Computed values

## monoclinic SnSi5C6 (space group Cm, #8)
GFN1-xTB (tight binding) results
remark: without LO-TO splitting
top optical phonon: 841 cm⁻¹

## orthorhombic NiAl2 (space group Immm, #71), -1.6% biaxial strain in the (001) plane
RPBE results
volume: 13.6 Å³ per atom

## tetragonal TiNbSi4 (space group I4/mmm, #139)
MACE-MPA-0 (machine-learned potential) results
elastic constant C44: 83.78 GPa

## tetragonal Hf2CrN3 (space group I4/mmm, #139)
PET-OMat-S (machine-learned potential) results
bulk modulus: 238 GPa

## tetragonal Sn2GeSi (space group P-4m2, #115)
r²SCAN+rVV10 results
remark: doubtful: the gap is so narrow that the bands may be inverted
mean electron mass: 0.11 electron masses

## orthorhombic SnGeO4 (space group Cmmm, #65)
PBE0@PBE results
calculated smallest direct gap: 3.072 eV

## orthorhombic Al4AsSb3 (space group Amm2, #38)
r2SCAN meta-GGA results
volume: 27.8 Å³ per atom

## ScLaInAlO6 (space group R3)
AM05 results
calculated smallest direct gap: 3.084 eV

## MgS (space group P63mc)
DFT (PBE) results
mean electron mass: 0.26 electron masses

## MgCo2O4 (space group Pmmn)
DFT-LDA results
remark: doubtful: it includes the strain energy of another functional's geometry
energy of formation: -1.72 eV per atom

## LaBi2TiO6 (space group R3)
DFT (PBE) results
density: 7.639 g/cm³
mean distance to the nearest neighbour: 2.133 Å
lattice constant a: 6.167 Å
lattice constant c: 13.87 Å
mean distance from the Ti site to its 6 nearest neighbours: 2.057 Å

## B2 WMo (space group Pm-3m)
DFT (PBE) results
remark: without LO-TO splitting
top optical phonon: 186 cm⁻¹

## tetragonal ZnTa2O6 (space group P4_2/mnm, #136)
PET-OMat-S (machine-learned potential) results
volume: 11.9 Å³ per atom
experimental value: ZnTa2O6 (Pbcn): volume = 11.32 Å³/atom (diffraction)

## monoclinic GaYN2 (space group Cm, #8)
GW (G0W0 from PBE) results
calculated smallest direct gap: 2.695 eV

## tetragonal La2FeAlO6 (space group P4/mmm, #123)
LAK results
remark: doubtful
largest spin moment on one atom: 2.479 μB

## Cd3HgZn2Se6 (space group Cm)
Stillinger-Weber (force field) results
remark: without LO-TO splitting
top optical phonon: 309 cm⁻¹

## cubic CsPbBr3 (space group Pm-3m)
LAK results
volume: 42.8 Å³ per atom
experimental value: volume = 40.45 Å³/atom (diffraction)

## monoclinic HgZn3S4 (space group Pm, #6)
DFT (PBEsol) results
remark: without LO-TO splitting
top optical phonon: 340 cm⁻¹

## monoclinic Sb2PAsS6 (space group Cm, #8)
PBE+D3(BJ) results
mean distance from the Sb site to its 6 nearest neighbours: 2.763 Å

## rhombohedral Ni4AgCuSn2 (space group R-3m, #166)
PET-OMat-S (machine-learned potential) results
energy of formation: -0.09 eV per atom

## Y4GaN5 (space group R-3m)
DFT (PBE) results
energy of formation: -1.32 eV per atom

## orthorhombic SnWO5 (space group Pmn2_1, #31), -1.5% biaxial strain in the (010) plane
DFT (PBEsol) results
calculated band gap: 0.86 eV

## KTiOS (space group Pmm2)
DFT (PBE) results
volume: 22.3 Å³ per atom

## hexagonal close-packed Pd
PET-MAD-S 1.6 (machine-learned potential) results
elastic constant C44: 34.91 GPa
Poisson's ratio (Hill average): 0.395
longitudinal speed of sound in a polycrystal: 4.327 km/s
transverse speed of sound in a polycrystal: 1.805 km/s
elastic Debye temperature: 246.4 K
experimental value: Pd (Fm-3m): Debye temperature = 267 K; Pd (fcc, Fm-3m): Poisson's ratio = 0.39 (298 K, annealed), longitudinal speed of sound = 4540 m/s (293 K), transverse speed of sound = 1900 m/s